First-principles data

When Al₂Ti₃O (P4₁32) is calculated with r2SCAN meta-GGA, the volumetric mass density is 4.35 g cm⁻³, the energy above the convex hull of competing phases is -48 meV atom⁻¹, the E_coh per atom is 5.29 eV per atom and the density of states at the Fermi level is 0.38 per eV per atom.
When the (112) Mo₇Zr surface (P4/mmm) is calculated with GGA-PBEsol, the specific surface energy is 2.9 J/m^2.
When SnY₂Sb (Cmcm) is calculated with r²SCAN+rVV10, the elastic shear modulus is 38 GPa and the tensile modulus is 96 GPa.
We ran r2SCAN meta-GGA on the (110) AlCa₂O₄ surface (I4/mmm) and found that its specific surface energy is 0.9 J/m^2.
We ran r²SCAN+U on inverse spinel Fe₂NiO₄ (Imma) and found that its B_0 is 198 GPa. Measurements on Fe2NiO4 (Fd-3m) find a bulk modulus of 198.2 GPa (single crystal, from measured single-crystal elastic constants).
When RbTl3(TeO3)2 (P321) is calculated with HSE06 hybrid DFT, the calculated minimum vertical gap between the valence and conduction bands is 3.81 eV, the calculated E_gap with SO coupling is 3.31 eV, the volumetric mass density is 6.34 g cm⁻³ and the energy above the convex hull of competing phases is 50 meV atom⁻¹.
We ran GGA-PBEsol on CoMoSi (Pnma) and found that its average volume per atom is 12 Å³/atom.
When mitrofanovite Pt₃Te₄ is calculated with r²SCAN+rVV10, the volumetric mass density is 10.97 g cm⁻³, the energy above the convex hull of competing phases is -6 meV atom⁻¹, the E_coh per atom is 4.46 eV per atom and the density of states at the Fermi level is 0.29 per eV per atom.
When MgZn4Se5 (P3m1) is calculated with derived from AMSET without the carriers' screening of phonons (r²SCAN's bands fitted to HSE06's, with spin-orbit coupling), and from the phonons' Boltzmann equation (r²SCAN+rVV10), the ZT_max (n-type, T = 900 K, κ_ph scaled from 300 K) is 0.099.
When the (10-10) surface of Zr6ON (P-31c) is calculated with r2SCAN meta-GGA, the work function is 3.0 eV.
When Ca3AgHf3F20 (P63/m) (gap: HSE06, wavelength: 589, thickness: 500) is calculated with r²SCAN with independent particles and HSE06's gap, where absorption reaches 1 per μm, the E(α = 1 μm⁻¹) is 2.86 eV.
We ran r²SCANh on V₂TiLi₂O₆ (C2/m) and found that its formation energy per atom is -2.8 eV per atom.